First-principles data

| formula | symmetry | system | functional | remark | result | experiment |
|---|---|---|---|---|---|---|
| (10-10) AlCu surface | R-3m | 5.6 Å film | AM05 | doubtful: it includes the strain energy of another functional's geometry | γ$_{surf}$ 1.46 J/m2 | - |
| (001) AuCuAl$_2$ surface | P2$_1$/m | 18.9 Å film | PBEsol | - | work function 4.56 eV | - |
| cubic STO | Pm-3m | - | B3LYP+D3(BJ)-ATM | - | calculated largest energy gap near the Fermi level 3.666 eV; calculated energy separation between the highest filled and lowest empty states 3.666 eV | band gap 3.2 eV (298 K) |
| InGa$_5$P$_6$ | P3m1 | - | PBE | - | Voigt–Reuss–Hill shear modulus 45.73 GPa; E$_{Hill}$ 113.3 GPa; C11 137.4 GPa; C12 44.82 GPa | - |
| Mg2CdZnO4 | Pm | - | MACE-MPA-0 (machine-learned potential) | - | ΔE$_f$ -2.04 eV per atom | - |
| Ni$_6$In$_2$BiSb | P2 | neutral In vacancy defect (site 2 of 2), 30-atom cell, from the pure elements | PET-OMat-S (machine-learned potential) | - | formation enthalpy 2.50 eV | - |
| (010) TiPdSi$_2$ surface | P2$_1$/m | 5.3 Å film | LDA | - | N(E) within ~0.2 eV of E$_F$ 0.749 states/eV per atom | - |
| (11-20) Sn$_2$PbSeTe$_2$ surface | P3m1 | 8.8 Å film | PBEsol | - | mean nearest-neighbour distance 2.886 Å; geometric slab thickness excluding atomic radii 6.875 Å; shortest interatomic distance 2.757 Å | - |
| (010) ordered In$_{0.5}$Ga$_{0.5}$Sb surface | Cm | 5.7 Å film | PBEsol | - | mean nearest-neighbour distance 2.950 Å; geometric slab thickness excluding atomic radii 3.607 Å; shortest interatomic distance 2.884 Å | - |
| (10-10) wurtzite indium antimonide surface | - | 15.9 Å film | PBEsol | - | γ$_{surf}$ 0.38 J/m2 | - |
| (100) ordered TiNiGe$_{0.5}$Si$_{0.5}$ surface | Pmn2$_1$ | 3.7 Å film | optB88-vdW | - | N(E) within ~0.2 eV of E$_F$ 0.884 states/eV per atom | - |
| Ca$_3$AsPO$_8$ | R3m | - | MACE-MPA-0+D3(BJ) (machine-learned potential) | - | ΔE$_f$ -2.81 eV per atom | - |
| Mg2H2O3 | P-3m1 | sheet, 3 layers | PBE+D3(BJ) | - | electron affinity χ 1.01 eV | - |
| BiSbSe$_3$ | R3m | Sn-for-Sb substitution, 1 in 7 | SCAN | - | calculated energy separation between the highest filled and lowest empty states 0.000 eV | - |
| Sn3PtSe8 | P-3m1 | neutral Se vacancy (site 4 of 4), 36-atom cell, from the pure elements | PET-OMat-S (machine-learned potential) | doubtful: it includes the strain energy of another functional's geometry | formation enthalpy 0.95 eV | - |
| Pt$_3$Ag$_2$ | C2/m | - | PBEsol | - | min. optical phonon freq. at Γ (imag. as negative) 96.32 cm^-1 | - |
| (110) Li$_2$ClF surface | P4/mmm | 11.8 Å film | r2SCAN | - | electron affinity χ 0.67 eV | - |
| hcp gold | - | substitutional Ag impurity, 1 in 36 | PBE | doubtful | energy of substitution -0.18 eV | - |
| (100) alpha-cesium hydrogen difluoride surface | - | 6.1 Å film | r2SCAN | - | VBM depth below vacuum 8.03 eV | - |
| (010) HfWO$_4$ surface | Cmmm | 6.9 Å film | PBE | - | calculated band gap 0.00 eV | - |
| HfNiGeSi | Pmn2$_1$ | - | PBEsol | - | ΔE$_f$ -0.50 eV per atom | - |
| Sn$_3$Se$_2$S$_4$ | P-1 | - | MACE-MPA-0+D3(BJ) (machine-learned potential) | - | bulk modulus B$_0$ 38 GPa | - |
| Sb4Se3Te3 | C2/m | sheet, 1 layer | LDA | doubtful: it includes the strain energy of another functional's geometry | ΔE$_f$ -0.12 eV per atom | - |
| (10-10) ScOs$_2$ surface | P6$_3$/mmc | 8.9 Å film | r2SCAN | - | work function 3.67 eV | - |
| (100) zirconium silicon sulfide surface | P4/nmm | 5.3 Å film | PBEsol | - | work function 4.44 eV | - |
| Pt$_5$Al$_3$ | Pbam | - | PBEsol | - | a-axis lattice constant 5.411 Å; lattice parameter b 10.75 Å; cell length c 3.954 Å | a = 5.417, b = 10.704, c = 3.956 Å (Ge3Rh5 type, powder XRD with LaB6 standard, on the paper's own axes) |
| ordered Mg$_{0.5}$Cd$_{0.25}$Zn$_{0.25}$Te | P3m1 | Al-for-Cd substitution, 1 in 4 | WC | doubtful: it includes the strain energy of another functional's geometry | energy of substitution 0.95 eV | - |
| mackinawite (iron(II) sulfide) | - | 2D sheet, 2 layers | rVV10 | doubtful | mean nearest-neighbour distance 2.184 Å; out-of-plane distance between the outermost atoms 7.530 Å; avg. interlayer spacing 5.064 Å | - |
| wurtzite InN | P63mc | - | HSE06 | - | calculated smallest direct gap 0.601 eV | band gap 0.7 eV (300 K, direct) |
| In$_3$AlGa$_2$Se$_3$Te$_3$ | - | 2D sheet | AM05 | doubtful: it includes the strain energy of another functional's geometry | mixing energy relative to isostructural InGaSeTe and InAlSeTe sheets -2.334 meV atom⁻¹ | - |
| VMn | Pm-3m | (110) surface, 4.1 Å film | LDA | doubtful | N(E) within ~0.2 eV of E$_F$ 1.280 states/eV per atom | - |
| WGeSi | P4/nmm | (100) surface, 9.8 Å film | PBEsol | - | work function 4.84 eV | - |